We ran MS-PBEl on ZrSnO4 in I41/a and found that its V/N is 11.7 Å³ per atom.
When SrAg2GaZn in #44 is calculated with DFT (r2SCAN), the crystal density is 6.646 g/cm³, the mean nearest-neighbour distance is 2.744 angstrom, the cell length a is 4.549 angstrom, the unit-cell edge length b is 4.557 angstrom, the c-axis length is 10.57 angstrom and the ⟨d_NN⟩ (Zn site, 4-fold coordination) is 2.649 angstrom.
We ran HSE06+D3 on α-MgCl2 in #166 (+5.4% shear deformation between [1-100] and [11-20]) and found that its mean nearest-neighbour distance is 2.463 angstrom, its shortest bond length from Mg to its first coordination sphere is 2.463 angstrom and its distance from Mg to its farthest first-shell neighbor is 2.536 angstrom.
We ran DFT-PBEsol on GaAl3P2Sb2 in #115 (+2% strain along [001], no Poisson relaxation) and found that its E_strained − E_unstrained is 2.835 meV/atom and its applied uniaxial stress (σ > 0 for tension) is 1.859 GPa.
When Fe5Ge in #65 is calculated with hybrid DFT (HSE06), the total magnetic moment per atom is 2.42 μB/atom.
We ran PBEsol+SOC on MnMoCo2 in #123 and found that its DOS near E_F (about ±0.4 eV) is 0.891 states/eV per atom, its largest on-site spin moment is 1.423 μ_B and its maximum on-site orbital magnetic moment (absolute value) is 0.015 μ_B.
We ran DFT (r2SCAN) on W (+2.25% axial strain in the [110] direction) and found that its crystal density is 19.02 g/cm³, its mean nearest-neighbour distance is 2.726 angstrom, its shortest bond length from W to its first coordination sphere is 2.726 angstrom, its distance from W to its farthest first-shell neighbor is 2.780 angstrom and its average Poisson strain is -0.649 %. As measured, unstrained W (Im-3m) has a density of 19.4 g/cm³ (wire).
We ran hybrid DFT (HSE06) on MgCd2Zn4O7 in #8 (under biaxial strain of +1% in the (001) plane, other dimensions fixed) and found that its calculated band gap is 2.10 eV.
We ran SevenNet-l3i5 (machine-learned potential) on NaZrPO5 in C2/c and found that its lowest zone-centre optic mode frequency (negative when imaginary) is -29.62 cm⁻¹.
When AgCd2InO4 in #121 is calculated with SevenNet-0+D3(BJ) (machine-learned potential), the lowest zone-centre optic mode frequency (negative when imaginary) is 42.93 cm⁻¹.
When NaSrAlH6 in #216 (+1.5% shear deformation between [001] and [110]) is calculated with DFT (r2SCAN), the lowest zone-centre optic mode frequency (negative when imaginary) is -67.53 cm⁻¹, the direction-averaged optical dielectric constant is 3.568 and the long-wavelength index of refraction (isotropic average) is 1.889.
We ran OFR2 on LaAuSn in #186 ((0001) in-plane biaxial strain of -2%) and found that its calculated band gap is 0.00 eV.
We ran HSE06+BSE on NaAlSeS in #5 and found that its RI at 589 nm (incl. excitons) is 2.318.
We ran DD-RSH-CAM on MgAl2TiO6 in R3 (-2.4% uniaxial strain along [0001]) and found that its calculated minimum vertical band gap is 7.159 eV.
We ran WC on Ta3Mo2Rh in #123 and found that its calculated band gap is 0.00 eV.
When Y2Zn6In in P-3m1 is calculated with DFT-PBEsol (remark: without LO-TO splitting), the highest Γ-point phonon frequency is 209 cm⁻¹.
When CsAsO3 in Pmmn is calculated with HLE16, the electron effective mass is 1.06 m_e.
We ran DFT-PBEsol on Cs2BaZn2Se4 in #12 (remark: doubtful) and found that its direction-averaged hole mass m_h (harmonic mean) is 0.704 m_e.
When VPd7 in #139 is calculated with PET-OMAD-S (machine-learned potential), the heat of formation is -0.18 eV/atom.
When TaNiGe in #62 is calculated with DFT (r2SCAN), the DOS near E_F (about ±0.4 eV) is 0.524 states/eV per atom, the G_H is 82.03 GPa, the E_Hill is 218.7 GPa, the Poisson's ratio ν_H in the Hill approximation is 0.333, the v_L (polycrystal) is 5.147 km/s and the transverse acoustic velocity v_T in polycrystalline form is 2.577 km/s.
We ran DFT (r2SCAN) on SrCdSi in #119 and found that its heat of formation is -0.39 eV/atom.
When In2ScTi5Ag4 in #139 is calculated with PBEsol+DMFT, the largest screened d-shell local moment in the paramagnetic phase is 1.007 μ_B, the largest instantaneous d-electron local moment is 1.902 μ_B and the quasiparticle mass enhancement is 1.583.
We ran DFT (r2SCAN) on Sr2MgAlIn2 in #8 (+2.25% axial strain in the [010] direction) and found that its lowest zone-centre optic mode frequency (negative when imaginary) is 65.54 cm⁻¹.
We ran hybrid DFT (HSE06) on CuGa2AsTe2 in #119 and found that its cell length a is 4.165 angstrom, its c-axis length is 17.97 angstrom, its crystal density is 5.681 g/cm³, its mean nearest-neighbour distance is 2.531 angstrom and its average bond length from Cu to its 4 closest atoms is 2.567 angstrom.
When ZrNi2Si2 in #139 ((110) in-plane biaxial strain of -0.75%) is calculated with hybrid DFT (HSE06), the V/N is 13.4 Å³ per atom. In the lab, unstrained ZrNi2Si2 (I4/mmm) shows a volume of 13.61 Å³/atom (diffraction).
We ran hybrid DFT (HSE06) on Ge3Si5 in R3m (-1.6% uniaxial strain along [0001]) (remark: without LO-TO splitting) and found that its highest Γ-point phonon frequency is 506 cm⁻¹.
We ran DFT-PBEsol on AuCu2SbS4 in I-42m (-2% uniaxial strain along [001]) (remark: without LO-TO splitting) and found that its highest Γ-point phonon frequency is 309 cm⁻¹.
We ran WC on YAgF4 in #123 and found that its V/N is 14.1 Å³ per atom.
When AlVO4 in #216 is calculated with r2SCANh, the calculated band gap is 4.67 eV.
We ran rVV10 on LuHI in #166 and found that its heat of formation is -1.09 eV/atom.
We ran hybrid DFT (HSE06) on Al4P3As in P-4m2 and found that its transverse acoustic velocity v_T in polycrystalline form is 4.274 km/s and its Debye temperature from elastic constants is 512.5 K.
We ran PET-OMat-S (machine-learned potential) on RbLaSe2 in #166 and found that its average κ_L at room temperature is 2.197 W/(m·K), its lattice thermal conductivity perpendicular to the c axis at room temperature is 2.620 W/(m·K), its c-axis lattice thermal conductivity at room temperature is 1.350 W/(m·K) and its isotopically pure lattice thermal conductivity κ_pure at room temperature, averaged over x, y and z is 2.220 W/(m·K).